First-principles data

crystal	symmetry	system	experiment	functional	remark	result
In2PSb	P3m1	(11-20) surface, 6.7 Å film	-	GGA-PBE	-	ionisation energy 5.0 eV
LiSbTe2	P-421m	(100) slab, 11.0 Å film	-	GGA-PBEsol	doubtful: the cell's symmetry or starting geometry may have kept it from a lower structure	surface energy γ 0.3 J/m^2
Cd2SeTe	P3m1	(11-20) slab, 6.8 Å film	-	HSE06@PBE	-	EA 3.8 eV
rutile HfO2	P42/mnm	(001) slab, 6.4 Å film	HfO2 (phase not stated): electron affinity = 2.5 eV	GGA-PBEsol	-	EA 2.3 eV
TiRuNiAl	P4mm	Sc dopant on a Ti site, 25% Sc	-	MS2	-	density of electronic states g(E) within roughly 0.4 eV on either side of the Fermi level 0.346 states/eV per atom
SnSi5	I-4m2	(100) slab, 7.9 Å film, hydrogen-capped	-	DFT-LDA	-	ionisation energy 4.5 eV
In5P3As2	R3m	(11-20) slab, 4.2 Å film	-	GGA-PBEsol	-	mean NN distance 2.511 Å; distance between the top and bottom atomic planes of the slab 2.819 Å; shortest interatomic distance d_min 2.483 Å
Cu2SeSO8	Amm2	-	-	GGA-PBEsol	-	crystallographic density D_x 4.426 g/cm^3; mean NN distance 1.637 Å; unit cell dimension a 6.480 Å; unit cell dimension b 5.386 Å; c lattice constant 7.872 Å; mean bond length at the Se site for 4-fold coordination 1.677 Å
Ca8Bi3SbO2	Amm2	-	-	GGA-PBE	-	orientationally averaged effective hole mass (harmonic average) 0.201 m₀; alloy formation enthalpy from the I4/mmm parent compounds Ca4Sb2O and Ca4Bi2O -0.019 meV atom⁻¹
InGaAlSb3	Imm2	neutral Ga-on-In antisite defect, 30-atom cell, from the pure elements	-	GGA-PBE	doubtful: it includes the strain energy of another functional's geometry	formation energy -0.3 eV
HfSn2GeO8	Imm2	neutral Hf-on-Sn antisite defect (site 1 of 2), 36-atom cell, from the pure elements	-	r²SCAN	doubtful	formation energy -6.1 eV
WMoO6	Pm	-	-	optB88-vdW	doubtful: it includes the strain energy of another functional's geometry	formation energy per atom -2.2 eV per atom
In	-	slab model of the (111) surface, about 9 Å thick	-	revPBE	doubtful	DOS at the Fermi level 0.293 states/eV per atom
zinc-blende InP	F-43m	(110) surface, 10.5 Å film	bulk InP (F-43m): band gap = 1.34 eV (298 K)	HSE06@PBE	-	calculated energy band gap 1.7 eV
Hf2NbN3	Immm	(001) surface, 9.5 Å film	-	SevenNet-0 (machine-learned potential)	-	surface energy γ 2.3 J/m^2
wurtzite AlN	P63mc	(10-10) surface, 5.4 Å film	-	GGA-PBEsol	-	surface energy γ 2.2 J/m^2
Zr2Se3S	Cm	-	-	optB86b-vdW	-	calculated energy band gap 0.2 eV
hcp Hf	P63/mmc	(10-10) surface, 10.9 Å film	-	r²SCAN	-	mean NN distance 3.101 Å; distance between the top and bottom atomic planes of the slab 9.016 Å; shortest interatomic distance d_min 3.092 Å
NbW	Cmmm	-	-	GGA-PBE	-	unit cell dimension a 3.239 Å; unit cell dimension b 4.562 Å; c lattice constant 4.588 Å
MoSeTe	P-6m2	Cr dopant on a Mo site (next to 6 Se), 1 in 8	-	vdW-DF-C09	doubtful: it includes the strain energy of another functional's geometry	substitutional energy 0.9 eV
B1 TiC	-	(001) slab, 17.2 Å film	TiC (Fm-3m): mean surface energy = 1.19 J/m² (face)	GGA-PBE	-	surface energy γ 1.7 J/m^2
cubic CdF2	-	(111) slab, 19.0 Å film	CdF2 (fluorite, Fm-3m): electron affinity = 4 eV (single crystal, photoemission yield)	PBEsol+D3(BJ)	-	EA 5.5 eV
A15 Cr3Si	-	Zn dopant on a Si site, 12.5% Zn	-	SCAN	-	density of electronic states g(E) within roughly 0.4 eV on either side of the Fermi level 0.638 states/eV per atom
FeCoNi	P2/m	(001) slab, 18.4 Å film	-	SevenNet-l3i5 (machine-learned potential)	-	surface energy γ 1.2 J/m^2
MgNSe3	R-3	two-dimensional (2D) nanosheet, 1 layer	-	PBE+D3(BJ)	-	EA 5.3 eV
In3Ga3Se4Te2	Cm	two-dimensional (2D) nanosheet, 2 layers	-	revPBE+D3(BJ)	-	calculated smallest direct gap 1.186 eV
PtNiSi2	-	slab model of the (010) surface, about 12 Å thick (on the ordered crystal's own axes), with Co for the outermost Pt	-	GGA-PBEsol	-	calculated energy band gap 0.0 eV
In4Ga4As4Bi3Sb	R3m	-	-	PET-OMat-S (machine-learned potential)	-	bulk modulus K 41 GPa
GeBi2Te4	R3m	-	GeBi2Te4 (R-3m): volume = 29.61 Å³/atom (diffraction)	DFT-LDA	-	volume 31 Å³ per atom
LaLuSc2Al4O12	C2/m	-	-	MACE-MPA-0 (machine-learned potential)	-	volume 11 Å³ per atom
Sn2Si3Ge5	Cm	-	-	GGA-PBE	-	volume 25 Å³ per atom
beta-Ga2O3	C2/m	(100) surface, 11.9 Å film	-	HSE06@PBE	-	ionisation energy 8.4 eV